Cs2S3 (Cmc21): calculated and measured properties

Volume: calculated: MACE-MPA-0+D3(BJ) (machine-learned potential) 34.35 Å³/atom; HSE06+D3 32.18 Å³/atom; PBE+D4 34.19 Å³/atom; r2SCAN 35.14 Å³/atom; PBE 36.78 Å³/atom; r2SCAN+rVV10 33.37 Å³/atom; MACE-MPA-0 (machine-learned potential) 36.84 Å³/atom; LDA 30.48 Å³/atom; SevenNet-l3i5+D3(BJ) (machine-learned potential) 34.01 Å³/atom; the RPA on the volume (on PBEsol's orbitals) 34.01 Å³/atom; HSE06 36.18 Å³/atom; PBEsol 33.09 Å³/atom; PET-OMat-S (machine-learned potential) 36.97 Å³/atom; PET-MAD-S 1.6 (machine-learned potential) 34.8 Å³/atom | lab: 34.21 Å³/atom (diffraction)
Density: calculated: r2SCAN 3.42 g/cm³; HSE06 3.32 g/cm³; HSE06+D3 3.74 g/cm³; PBEsol 3.633 g/cm³; PBE 3.261 g/cm³; r2SCAN+rVV10 3.6 g/cm³ | lab: 3.47 g/cm³